Simulation summary

WTiO4 [#65]
functional: PBEsol
formation energy: -2.5 eV/atom

GeBi2Te4, nanosheet
functional: PBEsol
electron effective mass: 0.09 m_e

In7AlP6As2 [#6]
functional: MACE-MPA-0+D3(BJ) (machine-learned potential)
remark: without LO-TO splitting
highest zone-center phonon: 411 cm-1

CuF2, nanosheet, +1.2% biaxial strain in its plane
functional: rSCAN
hole mass (harmonic mean over directions): 3.153 m_e
largest spin moment on one atom: 0.766 μB
energy relative to the unstrained cell: -1.411 meV/atom
mean in-plane stress, positive in tension: 0.727 N/m

Ti2CuAl [#123]
functional: LDA
density of states within about 0.2 eV of the Fermi level: 1.006 states/eV per atom

Pd [#225], at 4.5 GPa
functional: GFN1-xTB (tight binding)
volume: 15 Å³/atom
measured: Pd (Fm-3m) at ambient pressure: volume = 14.75 Å³/atom (diffraction)

Ge5SiN8 [#82]
functional: HSE06@PBE
calculated band gap: 3.4 eV

HfPtSi [#216], +2% uniaxial strain along [001]
functional: rev-vdW-DF2
volume: 19 Å³/atom
measured: unstrained HfPtSi (Pnma): volume = 15.91 Å³/atom (diffraction)

In5P2As2Sb [#44], -3% biaxial strain in the (001) plane
functional: GFN1-xTB (tight binding)
energy relative to the unstrained cell: 8.758 meV/atom
mean in-plane stress, positive in tension: -1.676 GPa

AlSc3O6 [R3], +3% uniaxial strain along [0001]
functional: HSE06
calculated band gap: 6.2 eV

SnSiC2 [P3m1]
functional: PBEsol
bulk modulus: 170 GPa

ZrTa3Nb4N8 [P3m1], +0.75% biaxial strain in the (0001) plane
functional: PBE
strain normal to the (0001) plane: -0.378 %

Li3Ga [#225]
functional: PBEsol
density of states within about 0.2 eV of the Fermi level: 0.389 states/eV per atom
shear modulus (Hill average): 17.93 GPa
Young's modulus (Hill average): 44.46 GPa
Poisson's ratio (Hill average): 0.240

Au2In [#38], +3% biaxial strain in the (001) plane
functional: PBE
volume: 20 Å³/atom

CdSn2GeO4 [#8], at 1.5 GPa
functional: HSE06@PBE
calculated band gap: 1.3 eV

B6Al2P7As [#156]
functional: PET-OMAD-S (machine-learned potential)
volume: 14 Å³/atom

CsPbClBr2 [#123], -1.5% uniaxial strain along [100]
functional: PBE
volume: 41 Å³/atom

2H-CuGaO2 [#194], -1% biaxial strain in the (0001) plane
functional: PBE
calculated band gap: 0.8 eV
measured: unstrained CuGaO2 (phase not stated): optical gap = 3.6 eV (direct absorption edge, at F and L points)

Co2GeSi [#4], +1% biaxial strain in the (001) plane
functional: SevenNet-0 (machine-learned potential)
volume: 12 Å³/atom

HfTi4Se10 [P-3m1]
functional: PBE+D3(BJ)
lattice constant a: 3.535 Å
lattice constant c: 29.37 Å
density: 6.059 g/cm³
mean distance to the nearest neighbour: 2.569 Å
shortest distance from Hf to its first shell of neighbours: 2.637 Å
longest distance from Hf to its first shell of neighbours: 2.637 Å

Mg6CdZnO8 [#123], +1% uniaxial strain along [001]
functional: PBEsol
electron effective mass: 0.26 m_e

CsSnI2Br [P4/mmm], Pmmm order
functional: PBEsol
energy relative to the P4/mmm order: -0.002 meV/atom

CaMgCo2Al8 [#65], +2% biaxial strain in the (001) plane
functional: PET-OMat-S (machine-learned potential)
volume: 18 Å³/atom

zinc-blende BeTe
functional: PBEsol
shear modulus (Hill average): 40.68 GPa
Young's modulus (Hill average): 99.64 GPa
elastic constant C11: 99.90 GPa
elastic constant C12: 40.49 GPa
elastic constant C44: 50.22 GPa
measured: BeTe (F-43m): C11 = 89 GPa (film, Raman frequencies of folded acoustic phonons)

Ba3ZrTi2O9 [#38]
functional: r2SCAN
longest distance from Ti to its first shell of neighbours: 2.096 Å

α-SnS [Pnma]
functional: rVV10
bulk modulus: 31 GPa
measured: bulk modulus = 36.6 GPa (synchrotron powder XRD under pressure)

K3TaNb2O9 [P4mm], +2% uniaxial strain along [110]
functional: PBEsol
energy relative to the unstrained cell: 3.957 meV/atom
uniaxial stress, positive in tension: 5.171 GPa

Cu6Ir3Pt [#187], -2.4% biaxial strain in the (0001) plane
functional: PBEsol
strain normal to the (0001) plane: 2.038 %

Ni6InSi6 [#191]
functional: PBE
formation energy: -0.3 eV/atom

Ta4NbCr3C4 [#6], +5.4% shear strain between [001] and [010]
functional: rev-vdW-DF2
density of states within about 0.4 eV of the Fermi level: 0.571 states/eV per atom

TiCr2Si6 [#21]
functional: WC
density of states within about 0.2 eV of the Fermi level: 0.564 states/eV per atom

Sn2SSe3 [P3m1], on the lattice of W2SSe3
functional: PBE+D3(BJ)
mean distance to the nearest neighbour: 2.702 Å
mean distance from the Sn site to its 6 nearest neighbours: 2.795 Å